DFT results

antimony(III) selenide (Pnma) by PET-MAD-S 1.6+D3(BJ) (machine-learned potential) => V/N 27.9 Å^3/atom; vs experimental value: volume 26.92 Å³/atom (diffraction)
Zn₅S₂Se₃(100) (I4̄m2), 6.0 Å slab by DFT-PBE => surface energy 0.37 J/m2